Simulation summary

Experimentally, Co4N (Pm-3m) has an ordered moment of 1.75 μB (film, for Co, 17 K, polarised neutron reflectivity at 0.5 T).
Q: What does GAM give for γ′-Co$_4$N (ε$_{biax}$ = +2.25% in the (001) plane)?
A: The DOS within ~0.2 eV of E$_F$ is 1.342 states/eV per atom, the DOS spin polarization near E$_F$ is -88.21 %, the max. atomic spin moment m$_s$ is 2.031 Bohr magnetons, the strain energy is 11.80 meV/atom and the mean biaxial stress (tension positive) is 7.856 GPa.

Task: estimate the HISS result for CuPdNi2Al2 (Amm2).
Answer: DOS within ~0.2 eV of E$_F$ 0.290 states/eV per atom

Task: estimate the MS-PBEl result for CdPt$_2$Al (P4/mmm, #123) (at the lattice parameters of MgPt$_2$Al).
Answer: DOS within ~0.2 eV of E$_F$ 0.334 states/eV per atom and average Fermi velocity 6.970 10⁵ m/s

Task: estimate the DFT (LDA) result for CuSnBi (R-3m) (at 3 GPa) (remark: doubtful).
Answer: DOS within ~0.2 eV of E$_F$ 0.358 states/eV per atom

Task: estimate the WC result for Nb$_2$VN$_3$ (R32, #155) (ε_[1-100] = +1.6%, uniaxial).
Answer: DOS within ~0.2 eV of E$_F$ 0.148 states/eV per atom

Q: What does DFT-PBEsol give for Hf3B4 (Immm) (remark: doubtful: the average over energy may be far from the value at the Fermi level itself, and can even change the other way)?
A: The DOS within ~0.2 eV of E$_F$ is 0.388 states/eV per atom.

Task: estimate the DFT-r2SCAN result for TiPtIn (P-62m, #189).
Answer: DOS within ~0.2 eV of E$_F$ 0.383 states/eV per atom, DOS spin polarization near E$_F$ 30.64 % and max. atomic spin moment m$_s$ 0.318 Bohr magnetons

Q: What does DFT-r2SCAN give for Hf2VCr2N5 (R3m) (remark: doubtful)?
A: The DOS within ~0.2 eV of E$_F$ is 0.315 states/eV per atom, the DOS spin polarization near E$_F$ is -84.94 % and the max. atomic spin moment m$_s$ is 2.313 Bohr magnetons.

Q: What does DFT-PBEsol give for Zr$_3$TiN (Pm-3m, #221)?
A: The DOS within ~0.2 eV of E$_F$ is 0.980 states/eV per atom.

Q: What does DFT-HSE06 give for HfIr (P4/mmm, #123)?
A: The DOS within ~0.2 eV of E$_F$ is 0.481 states/eV per atom and the average Fermi velocity is 7.335 10⁵ m/s.

Q: What does DFT-r2SCAN give for HfTaNb (P3m1, #156)?
A: The DOS within ~0.2 eV of E$_F$ is 1.239 states/eV per atom, the average Fermi velocity is 3.276 10⁵ m/s, the modulus of rigidity (Hill average) is 45.97 GPa, the Young's modulus (Voigt–Reuss–Hill average) is 125.4 GPa, the elastic modulus C$_{11}$ is 213.9 GPa and the elastic modulus C$_{12}$ is 148.3 GPa.

Task: estimate the PBEsol+SOC result for Fe$_2$Co$_2$Ga (R-3m, #166).
Answer: DOS within ~0.2 eV of E$_F$ 0.564 states/eV per atom, max. atomic spin moment m$_s$ 2.422 Bohr magnetons and largest single-atom μ$_{orb}$ (magnitude) 0.055 Bohr magnetons

Q: What does DFT-PBEsol give for CrRuFe$_2$P$_4$ (Pm, #6)?
A: The DOS within ~0.2 eV of E$_F$ is 0.497 states/eV per atom, the DOS spin polarization near E$_F$ is -30.51 % and the max. atomic spin moment m$_s$ is 0.676 Bohr magnetons.

Q: What does TM give for CaNi2Ga (P63/mmc)?
A: The DOS within ~0.2 eV of E$_F$ is 0.629 states/eV per atom.

Task: estimate the DFT-r2SCAN result for Y$_2$RuZnC (P4/mmm, #123) (ε$_{biax}$ = +2% in the (100) plane).
Answer: DOS within ~0.2 eV of E$_F$ 0.276 states/eV per atom, strain energy 15.48 meV/atom and mean biaxial stress (tension positive) 6.217 GPa

Task: estimate the DFT-r2SCAN result for Cu$_4$CdSn (C2/m, #12).
Answer: DOS within ~0.2 eV of E$_F$ 0.249 states/eV per atom

Q: What does optB86b-vdW give for TiPtNi2Ge2 (P4mm)?
A: The DOS within ~0.2 eV of E$_F$ is 1.077 states/eV per atom.

Q: What does WC give for AuSbTe$_2$ (Amm2, #38)?
A: The DOS within ~0.2 eV of E$_F$ is 0.416 states/eV per atom and the average Fermi velocity is 8.541 10⁵ m/s.

Task: estimate the DFT-PBEsol result for Rh$_2$CoPb (I4/mmm, #139) (sheared by +3% between the [001] and [100] axes).
Answer: DOS within ~0.2 eV of E$_F$ 1.106 states/eV per atom, average Fermi velocity 2.501 10⁵ m/s, DOS spin polarization near E$_F$ -54.77 %, max. atomic spin moment m$_s$ 1.758 Bohr magnetons, strain energy 3.700 meV/atom and τ$_{shear}$ 2.634 GPa

Task: estimate the DFT-PBEsol result for Ni2CoCuIn2 (P3m1).
Answer: DOS within ~0.2 eV of E$_F$ 0.647 states/eV per atom, DOS spin polarization near E$_F$ -8.55 % and max. atomic spin moment m$_s$ 0.666 Bohr magnetons

Q: What does PBEsol+D3 give for TlGeP (P3m1, #156)?
A: The DOS within ~0.2 eV of E$_F$ is 0.042 states/eV per atom.

Task: estimate the DFT-r2SCAN result for La$_3$In$_2$Ga (P-3m1, #164) (ε$_{biax}$ = -0.8% in the (11-20) plane).
Answer: DOS within ~0.2 eV of E$_F$ 0.454 states/eV per atom, strain energy 1.344 meV/atom and mean biaxial stress (tension positive) -0.909 GPa

Q: What does HISS give for Nb$_2$Mo$_5$ (C2/m, #12)?
A: The DOS within ~0.2 eV of E$_F$ is 0.385 states/eV per atom.

Q: What does DFT-r2SCAN give for PtGe$_3$Ni$_2$Si$_3$ (Amm2, #38) (external pressure of 16 GPa) (remark: doubtful)?
A: The DOS within ~0.2 eV of E$_F$ is 0.357 states/eV per atom.